crystal & space group & system & functional & result & experiment \\
\hline
In2AlN3 & Cm & - & r2SCAN & lattice constant a 17.69 Å; lattice constant b 3.379 Å; lattice constant c 5.513 Å; β of the conventional cell 90.17 ° & - \\
Zr$_2$TiGeO$_8$ & #8 & - & PBEsol & lattice constant a 11.65 Å; lattice constant b 3.859 Å; lattice constant c 7.401 Å; β of the conventional cell 110.9 ° & - \\
InAs & P3m1 & N substituting for As, 1 in 18 & PBEsol & lattice constant a 4.252 Å; lattice constant c 6.989 Å; mean distance from the doped site to its 4 nearest neighbours 2.241 Å; change in volume per atom -3.230 % & - \\
Rb2PdC2 & P-3m1 & - & PBE & lattice constant a 5.453 Å; lattice constant c 5.291 Å; density 3.673 g/cm³; mean distance to the nearest neighbour 2.188 Å; shortest distance between two atoms 1.272 Å & a = 5.358, c = 5.289 Å (diffraction) \\
Zr2Ta5C7 & C2/m & - & r2SCAN & lattice constant a 5.540 Å; lattice constant b 3.198 Å; lattice constant c 18.42 Å & - \\
Ni3S2 & - & (10-11) film, about 12 Å thick & PBE & lattice constant a 5.725 Å; lattice constant b 5.791 Å; mean distance to the nearest neighbour 2.231 Å; height between the outermost atoms 10.23 Å & - \\
ordered Hf$_{0.2}$Ti$_{0.8}$N & #71 & - & PBE & lattice constant a 3.054 Å; lattice constant b 4.322 Å; lattice constant c 15.27 Å; density 7.250 g/cm³; mean distance to the nearest neighbour 2.132 Å; shortest distance between two atoms 2.115 Å & - \\
PbHgSTe & #160 & - & r2SCAN & lattice constant a 4.853 Å; lattice constant c 19.18 Å & - \\
SnSi$_2$Ge$_3$ & #119 & As at the Ge position (next to 2 Si and 2 Sn), (001)-oriented, in-plane biaxial strain of +1%, 1 of 15 sites doped & PBEsol & lattice constant a 4.085 Å; lattice constant c 17.11 Å; mean distance from the doped site to its 4 nearest neighbours 2.560 Å; change in volume per atom 0.016 % & - \\
1T-Sc2CCl2 & P-3m1 & - & r2SCAN+rVV10 & lattice constant a 3.427 Å; lattice constant c 8.863 Å; density 3.183 g/cm³; mean distance to the nearest neighbour 2.431 Å; mean spacing of the layers 8.864 Å & a = 3.4, c = 8.858 Å \\
tetragonal PbTiO$_3$ & #99 & - & PBE & lattice constant a 3.840 Å; lattice constant c 4.767 Å & a = 3.903, c = 4.154 Å (tetragonal perovskite, 293 K) \\
Bi$_3$SbS$_2$Te$_4$ & #8 & - & LDA & lattice constant a 19.42 Å; lattice constant b 4.196 Å; lattice constant c 7.253 Å; density 7.514 g/cm³; mean distance to the nearest neighbour 2.880 Å; β of the conventional cell 98.21 ° & - \\